formula & space group & system & method & remark & highest zone-center phonon [cm⁻¹] & experiment \\
\hline
SiGe & R-3m & (11-20) biaxial strain, ε = +1% & Tersoff (force field) & without LO-TO splitting & 502 & Si0.5Ge0.5 (diamond-type random alloy, Fd-3m): highest zone-centre phonon 490 cm⁻¹ (film, 300 K, Raman scattering) \\
CdZn₂STeSe & C2, No. 5 & - & PET-OMAD-S (machine-learned potential) & without LO-TO splitting & 280 & - \\
Y4InZn & P4/mmm & on the lattice of Y4AuZn & r2SCAN meta-GGA & without LO-TO splitting & 153 & - \\
Si$_{6}$GeCSn$_{4}$ & C2 & - & DFT (PBEsol) & without LO-TO splitting & 582 & - \\
ZnGa2SiAs4 & I-42m & - & HSE06 hybrid DFT & without LO-TO splitting & 393 & - \\
Mg$_{2}$SiO$_{4}$ & I-42d & - & DFT (PBEsol) & without LO-TO splitting & 935 & Mg2SiO4 (spinel, Fd-3m): highest zone-centre phonon 837 cm⁻¹ (powder, micro-Raman) \\
TiNbCu2Si4 & P4mm & - & DFT (PBEsol) & without LO-TO splitting & 385 & - \\
NiAgTe (nickel silver telluride) & F-43m & - & PET-OMat-S (machine-learned potential) & without LO-TO splitting & 175 & - \\
Cd3ZnO4 & Pm & +5.4% shear strain between [001] and [010] & SOGGA11 & without LO-TO splitting & 453 & - \\
ZrTe$_{2}$ (zirconium telluride) & R-3m & ε_[11-20] = +1.2%, uniaxial & r²SCAN+D3(BJ) & without LO-TO splitting & 213 & - \\
KNa$_{2}$TlBrCl$_{3}$ & Pm & (001) biaxial strain, ε = +1.5% & HSE06 hybrid DFT & without LO-TO splitting & 160 & - \\
SrZnInGe$_{2}$ (strontium zinc indium germanide) & Imm2 & - & DFT (PBEsol) & without LO-TO splitting & 221 & - \\
GeSH2 & Cm & - & rev-vdW-DF2 & without LO-TO splitting & 4251 & - \\
InBiO$_{4}$ (indium bismuth oxide) & P2/c & - & PET-OMAD-S (machine-learned potential) & without LO-TO splitting & 633 & - \\
FeAl & Imma & at 4 GPa & PET-OMat-S (machine-learned potential) & without LO-TO splitting & 390 & - \\
InAl$_{3}$Sb$_{4}$ (indium aluminum antimonide) & Amm2 & - & r2SCAN meta-GGA & without LO-TO splitting & 326 & - \\
Cu2CdGeS2Se2 & C2 & - & r2SCAN meta-GGA & without LO-TO splitting & 354 & - \\
AsSeCl & P3m1 & at 1 GPa & HSE06+D3 & without LO-TO splitting & 293 & - \\
Ni$_{3}$Sn intermetallic & P6$_{3}$/mmc & - & DFT-LDA & without LO-TO splitting & 283 & - \\
Zr4PdAg & P4/mmm & - & PET-OMat-S (machine-learned potential) & without LO-TO splitting & 196 & - \\
LaHfNi2Ge2 & P-3m1 & - & DFT (PBEsol) & without LO-TO splitting & 247 & - \\
Ta$_{2}$Zr$_{2}$Ru intermetallic & I4/mmm & - & MACE-MPA-0 (machine-learned potential) & without LO-TO splitting & 179 & - \\
Pb$_{2}$GeSSe$_{2}$ & Imm2 & cell parameters taken from Pb$_{2}$SnSSe$_{2}$ & r2SCAN meta-GGA & without LO-TO splitting & 192 & - \\
ZrPd$_{3}$ intermetallic & Pm-3m & cell parameters taken from TiPd$_{3}$ & optB86b-vdW & without LO-TO splitting & 241 & - \\